Fe2Ga5Si (Pnnm) by r²SCAN => formation energy per atom -0.07 eV/atom
In4SeS4 (Cm) by HSE06 => calculated VBM–CBM gap 1.19 eV
magnesium metaborate (I-4) by HSE06 => net spin moment 0.00 μ_B/atom
Sr3AsCl3 (Pm-3m) by r2SCAN+rVV10 => ρ 3.33 g/cm³, energy above the lowest-energy combination of other phases 17 meV atom⁻¹, E_coh per atom 4.22 eV/atom
ordered Ge0.25Si0.75 (P-3m1) by r2SCAN+rVV10 => volume per atom 20.6 Å^3/atom
BaZnSi (I4_1md) by r²SCAN => incompressibility 47 GPa
Ga2GeTe2 (P-3m1) by the study of doping limits (r2SCAN+rVV10, against HSE06's band edges) => CBM energy minus n-type Fermi-level pinning energy -0.02 eV, p-type dopability limit above the valence band edge -0.84 eV
Sc2CuAu (Fm-3m) by r²SCAN => volume per atom 18.2 Å^3/atom
ScWC2(10-12) (P6_3/mmc) by RPBE => H adsorption energy (RPBE) -0.69 eV
Fe6SnSb (P-6m2) by r²SCAN => ρ 8.40 g/cm³, E_coh per atom 4.15 eV/atom, density of states at the Fermi level 0.595 per eV per atom
Cd2TeO5 (C2/c) by HSE06 => calculated minimum direct energy gap 2.25 eV
BaSr3Mn2Ti2O12 (P63/mmc) by r²SCAN => formation energy per atom -3.04 eV/atom
TlMgF3 (R-3m) by a hybrid's calculation of manganese's light (HSE06 ΔSCF on r2SCAN+U's structure, scaled to measurement) => Mn²⁺ emission energy 2.24 eV
AlV2O4 (Pmma) by r2SCAN+U (remark: the magnetic order is undecided) => net spin moment 0.00 μ_B/atom
Ba3AuO4 (Pmma) by r2SCAN+rVV10 => calculated minimum direct energy gap 2.43 eV
La12AlGe8Si3(001) (Amm2) by RPBE => N adsorption energy (RPBE) -1.16 eV
HgIr2Se4 (P2/m) by r²SCAN => formation energy per atom -0.27 eV/atom
manganese monogermanide (P2_13) by r²SCAN => energy gain of noncollinear order over the lowest collinear state 0.0 meV per magnetic atom, stabilisation energy of non-collinear magnetic order at fixed crystal structure 0.0 meV per magnetic atom, stabilisation energy of non-coplanar magnetic order with respect to the lowest-energy planar or collinear order 0.0 meV per magnetic atom, energy gain of the lowest magnetic state found (collinear or noncollinear) over the trial's own order 0.0 meV per magnetic atom, net magnetisation per magnetic atom with non-collinear spins allowed 0.00 μ_B, magnetization allowing for noncollinear spins 0.00 T
La19Ir4In17 (P4/m) by r²SCAN => volume per atom 29.2 Å^3/atom
Fe3Cd2B (P4_132), elements: metals by r²SCAN => ΔE for the lowest-energy site swap of two unlike atoms 0.01 eV
Ni23Ge6Se4 (Amm2), (001) surface by r2SCAN+rVV10 => surface energy γ 0.53 J m⁻²
LiMgCoO3 (C2/m), (131) surface by HSE06, as a correction to r2SCAN+rVV10 => HSE06 depth of the valence band maximum below the vacuum level 6.06 eV, HSE06 electron affinity 1.78 eV
Sr3Yb2As3(0001) (P6_3/mcm) by r²SCAN (remark: on (0001), N next to Sr and Yb, H to As) => final-state energy for NH3 dissociation onto adjacent sites (r2SCAN) -0.79 eV
Cd20PdSe21 (C2/m) by r2SCAN, harmonic => lowest optical phonon frequency ω_opt(Γ) in r2SCAN (< 0 if imaginary) 31 cm-1, r2SCAN maximum zone-center phonon frequency without the nonanalytic correction 200 cm-1, r2SCAN frequency of the softest cell-doubling mode (imaginary shown as negative) -32 cm-1, max. imag. phonon freq. (r2SCAN, listed as negative, 0 if none) -32 cm-1, highest frequency in the r²SCAN phonon dispersion 201 cm-1